Task: estimate the MACE-MPA-0+D3(BJ) (machine-learned potential) result for Na2Te (sodium telluride) (P6_3/mmc) (at 0.5 gigapascals).
Answer: atomic volume 25.4 Å³/atom
In the lab, Na2Te (Fm-3m) at ambient pressure shows a volume of 32.60 Å³/atom (diffraction).

Task: estimate the GGA-PBEsol result for CsCl-type RhY.
Answer: volumetric mass density 8.206 g/cc, average nearest-neighbor distance 2.932 angstrom, lattice parameter a 3.386 angstrom and ⟨d⟩ from the Rh site to its 8 NNs 2.932 angstrom
In the lab, it shows a = 3.41 Å (CsCl type, 298 K).

Q: What does RPBE give for GeSi2N4 (Pm) (biaxial ε∥ = -2%, (100) plane)?
A: The electron band mass is 0.44 m_e.

Q: What does GGA-PBEsol give for calcite-type GaBO3 (R-3c)?
A: The electron band mass is 0.57 m_e.

Task: estimate the GGA-PBEsol result for ordered In0.5Al0.5P0.5As0.5 (P-4m2).
Answer: calculated VBM–CBM gap 0.77 eV

Task: estimate the GGA-PBEsol result for GaN (Fm-3m) (on the lattice of AlN) (remark: without LO-TO splitting).
Answer: ω_max(Γ) 403 cm-1
In the lab, unstrained GaN (F-43m) shows a highest zone-centre phonon of 552 cm⁻¹.

Q: What does MACE-MPA-0 (machine-learned potential) give for Ta2NbCN2 (Pm)?
A: The heat of formation is -0.72 eV/atom.

Q: What does PW91 give for a sheet of InSbSeTe2 (remark: doubtful: the gap is so narrow that the bands may be crossed or inverted)?
A: The calculated smallest direct gap is 0.113 eV.